Calculated properties

- TiSiSe₄ (#3): LDA+U (remark: doubtful: it relaxed to a cell whose proportions differ from the given one's by over 8%) mean atomic volume 34.1 Å^3/atom
- β-GaS (P63/mmc), -1.5% biaxial strain in the (0001) plane: PBE+D3 mean atomic volume 21.7 Å^3/atom [lab value: unstrained GaS (P63/mmc): volume = 21.57 Å³/atom (diffraction)]
- ordered Sc₀.₅In₀.₅N (#123), +3% [001] uniaxial strain, lateral dimensions fixed: GW (G0W0 from PBE) calculated smallest direct gap 1.208 eV
- RuAgCuIn (Pmmm): vdW-DF-cx lowest optical-branch frequency at the BZ center (negative for an imaginary mode) 115.1 cm⁻¹
- rubidium bromide (#221), strained +4.5% in shear between [001] and [110]: LDA calculated Eg 4.12 eV [lab value: unstrained RbBr (rocksalt, Fm-3m): band gap = 7.4 eV]
- Fe₁₃Sn₃ (#221): TPSS D(E) averaged from about 0.4 eV below to about 0.4 eV above EF 0.820 states/eV per atom, spin polarisation near the Fermi level -28.03 %, largest single-site spin moment (m_max) 2.641 Bohr magnetons
- baddeleyite-type titanium dioxide (#14): GW (G0W0 from PBEsol) calculated smallest direct gap 3.735 eV [lab value: TiO2 (anatase, I41/amd): smallest direct gap = 3.5 eV]
- ordered CsCl₀.₅Br₀.₅ (#166): PBE static dielectric constant κ 6.4
- Ni₂Cu₅ (#166): PBEsol D(E) averaged from about 0.2 eV below to about 0.2 eV above EF 0.530 states/eV per atom
- CuTe₂Cl, nanosheet, biaxially strained in plane by +1.2%: HSE06+D3(BJ) calculated smallest direct gap 2.167 eV
- BaPbZr₂O₆ (#25): RPBE (remark: doubtful: it includes the strain energy of another functional's geometry) E_f -2.71 eV atom⁻¹
- KInSe2 (P-4m2): optB88-vdW lowest optical-branch frequency at the BZ center (negative for an imaginary mode) 39.17 cm⁻¹